DFT results

We ran r2SCAN+rVV10 on Sb2S3 (C2/m) and found that its magnetic moment is 0.00 μB/atom. When Mg(OH)Br (P63mc) is calculated with GGA-PBE, the density is 3.41 g/cm³, the energy above competing phases is 60 meV/atom and the cohesive energy is 3.68 eV/atom. We ran r²SCAN on Sm3Bi (I-4) and found that its density is 8.34 g/cm³ and its states at Fermi level is 0.68 per eV per atom. We ran r2SCAN+U on LiCoSi2O6 (P1) and found that its volume is 10.0 Å³/atom. We ran r2SCAN+rVV10 on TcBr3 (P-62m) and found that its volume is 27.3 Å³/atom. Measurements on TcBr3 (Pmmn) find a volume of 26.39 Å³/atom (149 K, diffraction). When Ca3Y2Te6 (R-3m) is calculated with r2SCAN+rVV10, the magnetic moment is 0.00 μB/atom. We ran HSE06 on Sr2MgF6 (P-3m1) and found that its calculated band gap is 9.41 eV. When KAuS2 (P4/mbm) (element: K) is calculated with PBEsol, harmonic, the root-mean-square displacement of K along one axis at 298 K by PBEsol is 0.159 Å. When NaLaVO4 (P4/nmm) is calculated with r2SCAN+U, the energy above competing phases is 34 meV/atom. We ran r²SCAN on Na3Be3SiAs2 (P-6m2) and found that its magnetic moment is 0.04 μB/atom. When KCrF6 (R-3) is calculated with r2SCAN+U, the volume is 13.8 Å³/atom. We ran GGA-PBEsol on LaCoSi (P4/nmm) and found that its formation energy is -0.72 eV/atom. When La2AgAl3 (P6/mmm) is calculated with r²SCAN, the density is 5.22 g/cm³, the energy above competing phases is 26 meV/atom, the cohesive energy is 4.04 eV/atom and the states at Fermi level is 0.61 per eV per atom. We ran HSE06 on KCaBiF6 (P-6) and found that its volume is 14.1 Å³/atom. When FeSnF6 (P-1) is calculated with r2SCAN+U, the largest atomic moment is 3.49 μB, the magnetisation is 0.00 T and the lead of parallel spins over the best other order is -1 meV per magnetic atom. When Rb2LuInBr6 (P21) is calculated with r2SCAN+rVV10, the density is 4.39 g/cm³, the energy above competing phases is 21 meV/atom and the cohesive energy is 3.56 eV/atom. We ran r²SCAN on CeMn2Ge2N (P4/mmm) and found that its spin polarisation of a current along its best direction is 0.0 %, its largest altermagnetic splitting is 0.00 eV and its mean altermagnetic splitting is 0.000 eV. When CsLiSn2 (Fd-3m) is calculated with r²SCAN, the volume is 38.5 Å³/atom. We ran r2SCAN+U on LiMnNbO4 (Imma) and found that its formation energy is -2.57 eV/atom. When CsGaF4 (I41/amd) is calculated with HSE06, the calculated least direct gap is 8.26 eV, the density is 3.14 g/cm³ and the energy above competing phases is 40 meV/atom. When Ba2MoF6 (Cmce) is calculated with r2SCAN+U, the density is 4.76 g/cm³ and the energy above competing phases is 83 meV/atom. When KInSe2 (I-42d) is calculated with r²SCAN, the electronic permittivity by r2SCAN is 4.77. When Ca3B10C4 (Amm2) (no spin) is calculated with r²SCAN, the density is 2.52 g/cm³, the cohesive energy is 6.17 eV/atom and the states at Fermi level is 0.08 per eV per atom. We ran HSE06+D3 on NaLiThN2 (P-3m1) and found that its volume is 13.6 Å³/atom. We ran GGA-PBE on Ba3Ta2O8 (R-3m) and found that its volume is 18.0 Å³/atom. When TmPtSn (P-62m) is calculated with GGA-PBE, the shear modulus is 54 GPa and the Young's modulus is 141 GPa. We ran r²SCAN on CoNi5Pt2 (P4/mmm) and found that its magnetic moment is 0.84 μB/atom. We ran r2SCAN+rVV10 on BaGa2GeS6 (P1) and found that its magnetic moment is 0.00 μB/atom. When K2NaAgTe2 (P-4m2) is calculated with r²SCAN, the formation energy is -0.98 eV/atom. When Fe2CoB2 (P4/mbm) is calculated with r²SCAN, the largest atomic moment is 2.35 μB, the magnetisation is 1.68 T, the size of the spin polarisation at Fermi level is 45 % and the lead of parallel spins over the best other order is 152.2 meV per magnetic atom. When ZnFe2S4 (I-4) is calculated with r²SCAN, the volume is 20.6 Å³/atom. We ran r²SCAN on Ba3Ir2O9 (R-3m) and found that its energy above competing phases is 10 meV/atom.